| Crystal | Symmetry | Case | Functional | Remark | Result | experiment |
|---|---|---|---|---|---|---|
| LaOs4Sb12 | Im-3 | - | DFT (r2SCAN) | - | a-axis lattice constant 9.367 Å | a = 9.303 Å (X-ray diffraction) |
| aluminium iodide | P2<sub>1</sub>/c, no. 14 | - | hybrid DFT (HSE06) | - | a-axis lattice constant 10.145 Å; unit cell dimension b 6.898 Å; lattice parameter c 12.734 Å; interaxial angle β 107.91 degrees | - |
| pentatitanium trisilicide | P6<sub>3</sub>/mcm, no. 193 | - | PBE+D3 | - | a-axis lattice constant 7.373 Å; lattice parameter c 5.041 Å | a = 7.463, c = 5.165 Å (D8_8 (Mn5Si3 type)) |
| bismuth thiophosphate | Ibca, no. 73 | based on the r²SCAN-rVV10 crystal structure | mTASK | - | calculated band-gap energy 2.56 eV | - |
| B1 calcium sulfide | - | - | DFT-PBEsol | - | long-wavelength transverse optical (TO) phonon frequency 230 cm-1 | zone-centre TO phonon = 229 cm⁻¹ |
| gallium trichloride | C2/m, no. 12 | - | HSE06+D3 | - | mean atomic volume 28.6 Å^3/atom | volume = 29.31 Å³/atom (diffraction) |
| CrB-type niobium monoboride | Cmcm, no. 63 | - | HSEsol | - | Debye temperature θ<sub>D</sub> 803 K | Debye temperature = 566 K (calorimetric, traces of Nb3B2, low-temperature specific heat) |
| CdMoTeO6 | P-421m | - | revPBE | it relaxed far from the starting structure | E<sub>f</sub> -1.39 eV/atom | - |